Simulation summary

Ti$_{3}$Zn$_{3}$C (titanium zinc carbide) in No. 227
functional: DFT (r2SCAN)
volume per atom: 14 Å³ per atom

OsNaRbCl6 in No. 5
functional: r²SCAN+rVV10
volume per atom: 30 Å³ per atom

ZrRu$_{4}$Si$_{2}$ (zirconium ruthenium silicide) in No. 62
functional: DFT (r2SCAN)
volume per atom: 14 Å³ per atom

Ca2Mg5Si8O22(OH)2 in C2/m
functional: DFT (r2SCAN)
volume per atom: 11 Å³ per atom
expt.: volume = 11.04 Å³/atom (diffraction)

Sc$_{8}$Ag intermetallic in No. 139
functional: DFT (r2SCAN)
volume per atom: 24 Å³ per atom

V$_{3}$NiRu$_{2}$ intermetallic in No. 65
functional: DFT (r2SCAN)
volume per atom: 13 Å³ per atom

Co$_{8}$Sn intermetallic in No. 139
functional: DFT (r2SCAN)
volume per atom: 12 Å³ per atom

KInGa$_{2}$Br$_{8}$ (potassium indium gallium bromide) in No. 147
functional: r²SCAN+rVV10
volume per atom: 35 Å³ per atom